| Compound | Symmetry | Case | Functional | Remark | Result | observed |
|---|---|---|---|---|---|---|
| Sn5Pb4Si | R3m | - | DFT-HSE06 | - | cell volume per atom 35.9 Å³ per atom | - |
| LaTiPd2Zn | I-4m2 | - | DFT-HSE06 | - | mean density of states in a window of roughly ±0.2 eV centred on EF 0.787 states/eV per atom | - |
| GaAl6BN8 | F-43m | under 3 GPa pressure | PET-MAD-S 1.6 (machine-learned potential) | - | average lattice thermal conductivity at 300 K 47.71 W/(m K); directionally averaged lattice thermal conductivity at 300 K without isotope scattering 49.10 W/(m K) | - |
| Ta2VAlN2 | P4/nmm | - | DFT-HSE06 | - | mean density of states in a window of roughly ±0.4 eV centred on EF 0.301 states/eV per atom | - |
| ReAlB4 | P6/mmm | - | DFT-HSE06 | - | bulk modulus B 268 GPa | - |
| W2TaNbC4 | Pmmm | - | DFT-r2SCAN | - | volumetric mass density 13.30 g/cm3; ⟨dNN⟩ 2.194 angstrom; a-axis length 3.133 angstrom; unit cell dimension b 4.406 angstrom; c-axis lattice parameter 6.238 angstrom; mean bond length between the W site and its 6 nearest neighbours 2.208 angstrom | - |
| BeAl2SiN4 | I-42m | - | DFT-r2SCAN | - | electron effective mass m* 0.37 m₀ | - |
| La3LuS4TeSe | P1 | - | PET-OMAD-S (machine-learned potential) | - | bulk modulus B 41 GPa | - |
| ZrAgAl2 | P4/mmm | - | optB88-vdW | - | lowest zone-center optical phonon frequency (negative if imaginary) 100.2 1/cm | - |
| InSiS3 | P-31m | - | HSE06+D3(BJ) | - | cell volume per atom 20.8 Å³ per atom | - |
| Bi2Si2O7 | C2/m | under 3 GPa pressure | DFT-r2SCAN | - | d_max from O to its first coordination shell 1.643 angstrom; relative change in volume ΔV/V0 -3.235 % | - |
| Ba2V3O9 | P2_1 | uniaxial strain ∥ [001]: +1.5% | DFT-r2SCAN | - | cell volume per atom 15.1 Å³ per atom | unstrained Ba2V3O9 (P21): volume 14.70 Å³/atom (diffraction) |
| Cd2HgZn3Te6 | P3m1 | - | vdW-DF-C09 | - | mh* (harmonic average over directions) 0.164 m₀ | - |
| Cu3BiS4 | I-42m | - | r2SCAN+SOC | - | mean density of states in a window of roughly ±0.4 eV centred on EF 0.589 states/eV per atom | - |
| RuCuAl2 | Cmmm | - | GAM | - | calculated band gap Eg 0.00 eV | - |
| ZnIn2SiN4 | I-42m | - | DFT-HSE06 | - | volumetric mass density 6.197 g/cm3; ⟨dNN⟩ 1.897 angstrom; a-axis length 4.716 angstrom; c-axis lattice parameter 9.136 angstrom; mean bond length between the Si site and its 4 nearest neighbours 1.761 angstrom | - |
| SrZn2 | P6/mmm | - | DFT-PBEsol | - | lowest zone-center optical phonon frequency (negative if imaginary) 115.1 1/cm; phonon contribution to the basal-plane electrical resistivity at 300 K 15.47 micro-ohm cm; phonon-limited resistivity along the c axis at 300 K 26.08 micro-ohm cm; electron-phonon coupling constant λ 0.516; mean free path of electrons at 300 K 6.288 nm | - |
| WC-type MoN | - | under +1.5% shear between [1-100] and [11-20] | PET-MAD-S 1.6 (machine-learned potential) | - | energy difference ΔE with respect to the unstrained lattice 0.839 meV atom⁻¹; τ_shear 1.808 GPa | - |
| La3Au3Sb2AsH3 | R3 | - | DFT-r2SCAN | - | mh* (harmonic average over directions) 0.183 m₀; maximum phonon frequency at Γ (simulation cell) 1332 1/cm; mixing energy relative to LaAuAsH and LaAuSbH in the P3m1 structure 2.645 meV atom⁻¹ | - |
| InGeTe | R-3m | - | rVV10 | - | cell volume per atom 32.7 Å³ per atom | - |
| MoZr3Nb2N6 | P-6m2 | - | DFT-PBEsol | - | lowest zone-center optical phonon frequency (negative if imaginary) 70.27 1/cm; phonon contribution to the basal-plane electrical resistivity at 300 K 53.78 micro-ohm cm; phonon-limited resistivity along the c axis at 300 K 70.11 micro-ohm cm; electron-phonon coupling constant λ 0.613; mean free path of electrons at 300 K 4.025 nm | - |
| Sr3Sc2O6 | I4/mmm | - | GW (G0W0@r2SCAN) | - | calculated minimum vertical band gap 4.075 eV | - |
| Ba4SbTe2Br | I4/mmm | - | vdW-DF-cx | - | mh* (harmonic average over directions) 0.363 m₀ | - |
| TaO | R-3m | at 16 GPa | HISS | - | calculated band gap Eg 0.00 eV | - |
| Cs2AgRhF6 | Fm-3m | - | r2SCAN-L | - | formation energy per atom -2.20 eV per atom | - |
| CaGeN | P4/nmm | - | DFT (LDA) | - | cell volume per atom 15.2 Å³ per atom | - |
| MgCu | P4/mmm | - | DFT-r2SCAN | - | mean density of states in a window of roughly ±0.4 eV centred on EF 0.282 states/eV per atom; direction-averaged Drude plasma frequency 8.661 eV; ab-plane unscreened plasma frequency 8.651 eV; free-carrier plasma energy in the c direction 8.680 eV; directionally averaged resistivity–mean free path product 8.338 10⁻¹⁶ Ω m²; ρλ perpendicular to the c-axis 8.343 10⁻¹⁶ Ω m² | - |
| TaSnSe2 | P-6m2 | - | rev-vdW-DF2 | - | bulk modulus B 63 GPa | - |
| CoWP2 | P6_3/mmc | - | DFT-r2SCAN | - | mean density of states in a window of roughly ±0.2 eV centred on EF 0.459 states/eV per atom | - |
| VSi2 | P6222 | on the lattice of HfSi2 | HISS | without LO-TO splitting | highest optical phonon frequency at Γ 307 1/cm | - |
| Ga2TeS | P-3m1 | under +4.5% shear between [1-100] and [0001] | r2SCAN+D3(BJ) | - | energy difference ΔE with respect to the unstrained lattice 1.580 meV atom⁻¹; τ_shear 0.355 GPa | - |
| RaMg2SeS2 | Immm | - | PET-MAD-S 1.6 (machine-learned potential) | - | cell volume per atom 25.2 Å³ per atom | - |